Compound; Symmetry; Case; experiment; Functional; Remark; Result
In₂AlAsSb₂; P3m1; at the lattice parameters of In₂GaAsSb₂; -; GGA-PBE; -; "⟨d_NN⟩ 2.675 Å; average nearest-neighbor distance at the 4-coordinate Al site 2.670 Å"
Ba₂ScTaO₆; P4/mmm; -; Ba2ScTaO6 (Fm-3m): band gap 4.66 eV (powder, diffuse reflectance); HSE; -; theoretical band gap E_g 2.40 eV
SnSb₂Te₄; -; freestanding sheet; -; PBE+SOC; -; ionisation energy 4.74 eV
ordered Hf₀.₅Zr₀.₅; P6̄m2; -4.5% biaxial (0001) strain at constant perpendicular cell length; -; r²SCAN; -; theoretical band gap E_g 0.00 eV
Ti₂Si₃C₅; P3m1; pressurized to 10 GPa; -; GGA-PBEsol; doubtful; "ε_∞ (isotropic average) 11.79; n_avg (long-wavelength limit, mean over directions) 3.434"
Ga6Al2P7As; P3m1; -; -; HSE; -; theoretical lowest direct bandgap 2.184 eV
Ga₅AlN₅P; P3m1; (0001)-plane biaxial strain: +3%; -; PET-OMAD-S (machine-learned potential); -; "strain energy 21.51 meV/atom; mean in-plane stress σ_∥ (positive = tensile) 8.736 GPa"
Cr₃Si₄As₂; C222; -; -; GGA-PBEsol; -; V/N 12.7 Å³/atom
YCoCu; Imma; -; -; GGA-PBE; doubtful; a-axis lattice constant 5.108 Å
VWO₄; Cmmm; -; -; GGA-PBE; not the ground state; "density of states within about 0.2 eV of the Fermi energy 0.409 states/eV per atom; spin polarisation near the Fermi level 45.94 %; maximum spin magnetic moment on a single atom 1.840 Bohr magnetons"
Au₂S₃; Fdd2; -; -; RPBE; -; formation enthalpy 0.21 eV/atom
ZnSnO2; Imma; at 6 GPa; -; GGA-PBE; -; V/N 15.2 Å³/atom
ordered Hf₀.₇₅Zr₀.₂₅O₂; Pmm2; (100)-plane biaxial strain: -1.2%; -; GGA-PBE; -; theoretical band gap E_g 4.36 eV
geikielite (MgTiO₃); -; -; -; GGA-PBE; doubtful; hole effective mass (harmonic mean over directions) 2.375 m₀
Be₃ZnSSe₃; R3m; -; -; GGA-PBE; -; bulk elastic modulus 74 GPa
PtTl₄; Im3̄m; -; -; GGA-PBEsol; doubtful; density of states within about 0.2 eV of the Fermi energy 0.623 states/eV per atom
ordered Ge₀.₅Si₀.₅O₂; P2₁; -; -; GGA-PBE; -; effective mass of electrons 0.59 m₀
SbAlSe₂Te; R3m; at the lattice parameters of SbScSe₂Te; -; PBE+D3(BJ); -; lowest zone-center optical phonon frequency (negative if imaginary) 45.94 cm⁻¹
Co₄B₃; C2/c; pressurized to 2.5 GPa; -; r²SCAN; -; total magnetic moment per atom 0.49 μ_B/atom
YLu₂ScO₆; R3; (112̄0)-plane biaxial strain: +1%; -; r²SCAN; -; effective mass of electrons 0.53 m₀
ScCu2GaO4; P-3m1; -1.5% biaxial strain in the (0001) plane; -; GGA-PBE; -; strain component in the direction normal to (0001) 0.714 %
CsSnI₂Br; Imma; ordered, space group Imma; -; SevenNet-0+D3(BJ) (machine-learned potential); -; "G_Hill 8.01 GPa; Young's modulus E in the Hill approximation 20.97 GPa; frequency of the highest optical mode at Γ in the computed cell 120.2 cm⁻¹; relative energy vs. P4/mmm ordering 0.862 meV/atom; Voigt-Reuss-Hill Poisson ratio ν_VRH 0.309; polycrystalline longitudinal elastic wave velocity v_l 2.566 km/s"
TiW₂NbSi₄; Pmm2; uniaxially strained by +2.4% along [100]; -; GGA-PBE; -; "density of states within about 0.2 eV of the Fermi energy 0.512 states/eV per atom; strain energy 3.313 meV/atom; stress along the uniaxial loading direction (positive for tension) 2.712 GPa"
C1b NiMnSb; -; -; saturation moment per atom 1.34 μB (C1b); r²SCAN; -; total magnetic moment per atom 1.35 μ_B/atom
NiAs-type NiTe; P6₃/mmc; -; formation enthalpy -38 kJ/mol (298 K); DFT-LDA; doubtful: it includes the strain energy of another functional's geometry; formation enthalpy -0.21 eV/atom
SrMgHfPbO₆; Pmm2; -; -; GGA-PBE; -; effective mass of electrons 0.45 m₀
Sc₃AlO₆; R3; -; -; SevenNet-l3i5 (machine-learned potential); -; lowest zone-center optical phonon frequency (negative if imaginary) 199.0 cm⁻¹
K₂TaBiO₆; Amm2; -; -; DFT-LDA; doubtful: it includes the strain energy of another functional's geometry; formation enthalpy -2.21 eV/atom
SrZn₂PAs; P4mm; -; -; PET-OMAD-S (machine-learned potential); without LO-TO splitting; maximum zone-center phonon frequency (no LO-TO splitting) 314 cm⁻¹
GaAl₂AsSb₂; Imm2; pressurized to 1.5 GPa; -; HSE06@PBE; -; theoretical band gap E_g 1.16 eV
SnGe₂SiO₈; Imm2; pressurized to 4 GPa; -; MACE-MPA-0 (machine-learned potential); -; V/N 9.8 Å³/atom
1T-SnSe2; P-3m1; +1% uniaxial strain along [1-100]; unstrained SnSe2 (P-3m1): volume 25.73 Å³/atom (diffraction); DFT-LDA; -; V/N 24.8 Å³/atom